DFT results

crystal, symmetry, system, experimental value, method, remark, result
orthorhombic ordered Ga0.75Al0.25As, Amm2, uniaxial [001] strain of -4.5%, "Ga0.75Al0.25As (alloy, F-43m): band gap 1.81 eV (film, 300 K, direct, reflectivity)", HSE06@PBE, -, theoretical minimum direct band gap 0.986 eV
B2 ruthenium monoaluminide, -, -, "a = 2.992 Å (quoted from Fleischer et al.), density 7.87 g/cm³ (CsCl type (B2), theoretical density)", r2SCAN, -, a 2.982 Å; ρ 8.019 g/cc; mean nearest-neighbour (NN) spacing 2.583 Å; shortest Al–neighbor distance in the first coordination shell 2.583 Å; longest Al–X distance (X = first-shell neighbor) 2.583 Å
TiO2-II, Pbcn, +1% uniaxial strain along [001], "unstrained TiO2 (rutile, P42/mnm): highest zone-centre phonon 826 cm⁻¹ (B2g, highest Raman-active mode)", vdW-DF-C09, without LO-TO splitting, highest optical phonon frequency at Γ 813 1/cm
NiAs-type nickel bismuthide, -, (11-20)-plane biaxial strain: -0.8%, -, MACE-MPA-0 (machine-learned potential), -, strain-induced change in total energy 1.117 meV/atom; mean in-plane stress (negative in compression) -1.136 GPa
cubic Sn2ScTaO6, Fm-3m, at 10 GPa, -, PET-MAD-S 1.6 (machine-learned potential), -, V/N 12.6 A^3/atom
orthorhombic ordered Mg0.5Zn0.5O, Pmc2_1, uniaxial [100] strain of +2%, -, r2SCAN, -, longest Mg–X distance (X = first-shell neighbor) 1.981 Å; mean transverse normal strain -0.757 %
hexagonal ordered W0.5Mo0.5Se2, P-6m2, (0001)-plane biaxial strain: +4.5%, -, vdW-DF-C09, without LO-TO splitting, highest optical phonon frequency at Γ 329 1/cm
monoclinic SnGeBi4Te8, C2/m, -, -, rVV10, -, V/N 34.7 A^3/atom
HfNbCN, P3m1, on the lattice of HfZrCN, -, r2SCAN, -, DOS near EF (about ±0.2 eV) 0.160 states/eV per atom; Fermi-surface average of vF 4.467 10⁵ m/s
rhombohedral GaScAl2O6, R3, (0001)-plane biaxial strain: +1%, -, PET-MAD-S 1.6 (machine-learned potential), -, V/N 9.6 A^3/atom
hexagonal ordered Si0.25Ge0.75, P-6m2, -, -, GFN1-xTB (tight binding), -, V/N 23.7 A^3/atom
Pb3ZnO4, Cm, -, -, LDA, -, theoretical minimum direct band gap 0.770 eV
Pb4Sn3Se7, R-3m, R-3m order with 29% unlike pairs, -, LDA, -, V/N 26.7 A^3/atom
rhombohedral InGaPAs, R3m, "+2.4% biaxial strain in (0001), no Poisson relaxation", -, GFN1-xTB (tight binding), -, strain-induced change in total energy 11.74 meV/atom; mean in-plane stress (negative in compression) 3.040 GPa
CsTlTiBr6, P3m1, -, -, PET-MAD-S 1.6 (machine-learned potential), without LO-TO splitting, highest optical phonon frequency at Γ 248 1/cm
hexagonal V2InC, P6_3/mmc, (0001)-plane biaxial strain: +1.5%, -, vdW-DF, -, DOS near EF (about ±0.2 eV) 0.759 states/eV per atom